Calculated properties

Compound	Symmetry	System	Method	Calculated band gap [eV]	lab value
beta-Mg3As2	P-3m1, #164	-	revTPSS	1.00	Mg3As2 (cubic, Ia-3): band gap 2.6 eV
AlIn3As4	P-43m, #215	using the AlGa3As4 cell parameters	HSE06@PBE	1.98	-
WSnTe4	P-6m2, #187	-	DFT-HSE06	0.00	-
AlP	P-6m2, #187	-	HSEsol	0.00	AlP (F-43m): band gap 2.45 eV (300 K, indirect absorption edge)